Simulation summary

In the lab, HgCr2Se4 (Fd-3m) shows an ordered moment of 3 μB (for Cr, 2 K, saturation magnetization per Cr ion). According to r²SCAN+D4, spinel HgCr$_2$Se$_4$ has a spin moment of Cr of 2.93 μB.